Computed values

LaAlSe₂ [Cm], at 6 GPa by SCAN+rVV10 -> atomic volume 22.8 A^3/atom
Nb₃MoCo₃Al [P6̄m2] by PBEsol -> atomic volume 14.2 A^3/atom
Hf₄Ag₃PdCu₄ [Pmm2] by PET-MAD-S 1.6 (machine-learned potential) -> atomic volume 16.6 A^3/atom
Pd₃Cu₂In₂ [R3̄m], -0.5% biaxial strain in the (0001) plane by PBEsol -> atomic volume 15.4 A^3/atom
vacancy-ordered double perovskite Rb₂MoBr₆ by r²SCAN -> atomic volume 32.7 A^3/atom
LuAlB₂O₆ [R3̄], +1.6% biaxial strain in the (0001) plane by MACE-MPA-0 (machine-learned potential) -> atomic volume 9.7 A^3/atom
La₂Cd₂Ge [Cmcm], -0.75% uniaxial strain along [100] by PBEsol -> atomic volume 27.2 A^3/atom
germania [C2/m] by HSE06 -> atomic volume 21.9 A^3/atom [expt.: GeO2 (P42/mnm): volume = 9.23 Å³/atom (diffraction)]